Mg6S3Se2Te (P4/mmm); SevenNet-l3i5 (machine-learned potential); bulk modulus 64 GPa
RbCSeF3 (P2_1/c); DFT-r2SCAN; bulk modulus 11 GPa
SrCaS2 (R-3m); DFT-PBE; bulk modulus 52 GPa
WMnO4 (Cmmm); SevenNet-0 (machine-learned potential); bulk modulus 121 GPa; vs experiment: WMnO4 (P2/c): bulk modulus = 131 GPa (single crystal, high-pressure single-crystal diffraction of Macavei and Schulz)
molybdenum trioxide (MoO3) (Pm-3m), in the OsO3 lattice; DFT-r2SCAN; bulk modulus 286 GPa
TaSiC2 (P6_3mc); SevenNet-0 (machine-learned potential); bulk modulus 198 GPa
LaInGa (P-6m2); SevenNet-0 (machine-learned potential); bulk modulus 48 GPa
HfV2O6 (P-3m1); MACE-MPA-0 (machine-learned potential); bulk modulus 244 GPa